{"formula": "In₄SiO₈", "sg": "C2/m, no. 12", "case": "under 12 GPa", "xc": "PET-OMAD-S (machine-learned potential)", "V/N [Å^3/atom]": 11.6}
{"formula": "tetragonal BaO₂", "sg": "I4/mmm, no. 139", "observed": "volume = 16.33 Å³/atom (diffraction)", "xc": "r²SCAN", "V/N [Å^3/atom]": 16.6}
{"formula": "WAu5", "sg": "P-62m", "xc": "PET-OMAD-S (machine-learned potential)", "V/N [Å^3/atom]": 16.5}
{"formula": "Ga₂AuPdZr₂", "sg": "P3m1, no. 156", "case": "25% unlike-species pairs, P3m1 ordering", "xc": "PET-OMAD-S (machine-learned potential)", "V/N [Å^3/atom]": 17.3}